Simulation summary

According to MACE-MPA-0 (machine-learned potential), NiPt2Ru3 (P4/mmm) (biaxially strained by +1.5% in the (100) plane) (remark: without LO-TO splitting) has a highest optical phonon frequency at Γ of 190 cm-1.

At the HSE06 hybrid DFT level, AlCoIrTi (F-43m) (at the lattice parameters of HfIrCoAl) (remark: without LO-TO splitting) shows a highest optical phonon frequency at Γ of 268 cm-1.

At the PET-OMAD-S (machine-learned potential) level, CdMg2Se4Zn (Amm2) (remark: without LO-TO splitting) shows a highest optical phonon frequency at Γ of 293 cm-1.

At the HSE12 level, Ag2CdSSe3Si (Cm) (biaxially strained by -1% in the (001) plane) (remark: without LO-TO splitting) shows a highest optical phonon frequency at Γ of 491 cm-1.

According to PBEsol+SOC, RhTa (Pmma) (remark: without LO-TO splitting) has a highest optical phonon frequency at Γ of 200 cm-1.

According to DFT (PBEsol), NiPdV4 (Cmmm) (biaxially strained by -1.5% in the (001) plane) (remark: without LO-TO splitting) has a highest optical phonon frequency at Γ of 317 cm-1.

According to PET-MAD-S 1.6 (machine-learned potential), NbPd2Ta (P4mm) (remark: without LO-TO splitting) has a highest optical phonon frequency at Γ of 221 cm-1.

According to DFT (PBEsol), C2NiSc (Amm2) (remark: without LO-TO splitting) has a highest optical phonon frequency at Γ of 1383 cm-1.

According to HSE06 hybrid DFT, CoSi (Pnma) (-1.2% biaxial strain in the (001) plane) (remark: without LO-TO splitting) has a highest optical phonon frequency at Γ of 464 cm-1. When unstrained CoSi (P213) is measured, the highest zone-centre phonon is 420 cm⁻¹ (single crystal, infrared reflectivity).

At the HSE12 level, Ba5In (P4/mmm) (remark: without LO-TO splitting) shows a highest optical phonon frequency at Γ of 80 cm-1.

According to PET-OMat-S (machine-learned potential), LuNi2Si2 (I4/mmm) (+2% strain applied along the [100] axis) (remark: without LO-TO splitting) has a highest optical phonon frequency at Γ of 434 cm-1.

At the r2SCAN meta-GGA level, monoclinic Y2O3 (C2/m) (+2.25% shear strain between [100] and [010]) (remark: without LO-TO splitting) shows a highest optical phonon frequency at Γ of 612 cm-1. In the lab, unstrained Y2O3 (Ia-3) shows a highest zone-centre phonon of 592 cm⁻¹ (powder, Raman).

According to PET-OMat-S+D3(BJ) (machine-learned potential), GeMgS4Zn (I-4) (remark: without LO-TO splitting) has a highest optical phonon frequency at Γ of 383 cm-1.

According to DFT (PBEsol), FrCs4HBr4 (I4/m) (remark: without LO-TO splitting) has a highest optical phonon frequency at Γ of 399 cm-1.

According to r2SCAN meta-GGA, BPSi2 (I-42d) (at a pressure of 6 GPa) (remark: without LO-TO splitting) has a highest optical phonon frequency at Γ of 807 cm-1.

At the DFT (PBEsol) level, Mn2NiMoO6 (R3) (remark: without LO-TO splitting) shows a highest optical phonon frequency at Γ of 579 cm-1.